With B3LYP, we obtain for InGaSSe (P3m1) a calculated electronic band gap of 1.7 eV.
Calculations on Ag2AlGaSe2Te2 (C2) with r²SCAN+D3(BJ)-ATM yield a harmonic mean of the directional hole effective masses of 0.365 m₀.
Calculations on Ge (germanium) (P42/mnm) with DFT (LDA) yield a calculated electronic band gap of 0.9 eV.
Calculations on W2P (I4/mcm) with PET-OMat-S (machine-learned potential) (remark: without LO-TO splitting) yield a highest Γ-point phonon frequency of 386 cm⁻¹.
Calculations on TiMo2Pt (F-43m) with TPSS yield an electronic density of states near the Fermi level (within about 0.2 eV) of 1.423 states/eV per atom and an average band velocity magnitude at E_F of 2.450 10⁵ m/s.
With DFT (PBEsol), we obtain for Nb3CN2 (Amm2) a lowest zone-center optical phonon frequency (negative if imaginary) of 178.9 cm⁻¹.
With hybrid DFT (HSE06), we obtain for B2PSb (R3m) ((11-20) in-plane biaxial strain of +1.5%) a calculated minimum vertical band gap of 2.054 eV.
Calculations on NaC2O2 (C2/m) with DFT (r2SCAN) yield a calculated electronic band gap of 2.9 eV.
With DFT (r2SCAN), we obtain for Y2N (I41/amd) (remark: without LO-TO splitting) a highest Γ-point phonon frequency of 364 cm⁻¹.
With DFT (r2SCAN), we obtain for Sr2Se3S3 (P1) a D_calc of 3.920 g/cc, a mean NN distance of 2.453 Å, a lattice parameter a of 5.269 Å, a b lattice parameter of 5.663 Å, a c-axis lattice parameter of 7.239 Å and an average Se nearest-neighbor distance of 2.274 Å.
With SCAN+rVV10, we obtain for PtHgS2 (P3m1) an enthalpy of formation of -0.4 eV atom⁻¹.
Calculations on ordered Si0.375Ge0.625 (R3m) with rSCAN (remark: doubtful: it includes the strain energy of another functional's geometry) yield an enthalpy of formation of 0.0 eV atom⁻¹.
Calculations on BeMgCd2Te4 (P-42m) with DFT (r2SCAN) yield an ε_s of 9.
As measured, YSF (P63/mmc) has a volume of 19.88 Å³/atom (diffraction). Calculations on YSF (yttrium sulfide fluoride) (Pnma) with HISS yield a V/N of 20 Å³ per atom.
With DFT (PBEsol), we obtain for Sc3Ru2Ni (Cmmm) a calculated electronic band gap of 0.0 eV.
Calculations on CdPSeS2 (C2/m) with PET-OMAD-S+D3(BJ) (machine-learned potential) yield a V/N of 21 Å³ per atom.